Simulation summary

PBE gives CaIr2Al2 (P4/nmm) an atomic volume of 18.4 Å3/atom.

Quantum ESPRESSO (PBE, equivalent core) predicts that the H3CO–Si(NH)(O)–S–Si–H surface dimer under −1% strain has a ΔEB(O 1s) of 0.86 eV and a Si 2p core-level shift of the left atom of 3.07 eV.

HSE06 configuration-coordinate curves (equal parabolas), with PBE+U band edges corrected to HSE06 gives the Sr center in GaN a hole capture barrier of 0.218 eV.

PBEsol ΔSCF predicts that CaP3O8F (P21) has a Stokes shift energy of trivalent cerium of 0.13 eV.

r2SCAN+rVV10 predicts that NaYTiO4 (P-421m) has an atomic volume of 12.4 Å3/atom.

VASP (PBEsol) predicts that Si with 3×10¹³ cm⁻³ Ga at +0.3% strain (remark: the next with an even envelope) has a next-level splitting of 20.0 meV.

r2SCAN predicts that rhombohedral InLiO2 (R-3m, No. 166) has a STH binding energy of 0.54 eV and a self-trapped hole level depth of 1.74 eV.

HSE06+D3 gives CuI (Pnma) an atomic volume of 25.5 Å3/atom. Experiment gives CuI (F-43m) a volume of 29.08 Å³/atom (diffraction).

r2SCAN predicts that triclinic ZnP2H2 (P1, No. 1) has a total magnetic moment per atom of 0.00 μB/atom.

PBEsol gives kotoite-type Mg3B2O6 a theoretical minimum vertical gap between the valence and conduction bands of 5.59 eV.

r2SCAN gives orthorhombic InAcSi (Imma, No. 74) a crystallographic density Dx of 7.40 g/cm3, a cohesive energy of 4.15 eV atom⁻¹ and a N(EF) of 0.221 per eV per atom.

Our DFT code (PBE-D4) predicts that Mg2(acetylenedicarboxylate)(acetylenedicarboxylate)(dabco) has a binding energy Eb of adsorbed NF3 of 16.6 kJ mol⁻¹, a mass per unit volume of 0.752 g/cm3, a largest included sphere Di of 6.91 Å and a pore limiting diameter of 5.7 Å.